First-principles data

1. AgKSe (P4/nmm, No. 129): PBEsol V/N 25 Å3/atom [lab value: volume 25.84 Å³/atom (diffraction)]
2. GeRhSi₂Sr (I4mm, No. 107), neutral V(Rh), 25-atom simulation cell, with respect to the elemental phases: PBEsol defect formation enthalpy ΔHf 3.0 eV
3. Li2SeI6 (R-3), sheet, 3 layers: HISS+SOC theoretical E_gap 2.4 eV
4. Al₇As₄P₃ (R3m, No. 160), neutral V(Al) (site 1 of 7), 56-atom simulation cell, with respect to the elemental phases: LDA (remark: doubtful: it includes the strain energy of another functional's geometry) defect formation enthalpy ΔHf 4.3 eV